Q: What does WC give for Heusler Ni2MnSn (Fm-3m)?
A: The net moment is 1.01 μB/atom.
In experiments on it, the saturation moment per atom is 0.995 μB (L2_1 Heusler).

Q: What does LAK give for MnAs (#194) (at the lattice parameters of MnSb)?
A: The net moment is 1.97 μB/atom.
Experimentally, unstrained MnAs (hexagonal NiAs-type, P63/mmc) has a saturation moment per atom of 1.725 μB (4.2 K).

Q: What does LAK give for Pd₃Co₃Fe₂ (#99)?
A: The net moment is 1.60 μB/atom.

Q: What does DFT-PBEsol give for NbRuBa₂O₆ (#123)?
A: The net moment is 0.10 μB/atom.

Q: What does DFT-r2SCAN give for CrSe2 (P-3m1) (-3% biaxial strain in the (0001) plane)?
A: The net moment is 0.76 μB/atom.

Q: What does DFT-r2SCAN give for V₂Cd₃O₇ (#36)?
A: The net moment is 0.17 μB/atom.

Q: What does DFT-PBEsol give for Fe6CoPdNi2 (P4mm)?
A: The net moment is 1.89 μB/atom.

Q: What does DFT-PBEsol give for PdCo₂ (#187)?
A: The net moment is 1.26 μB/atom.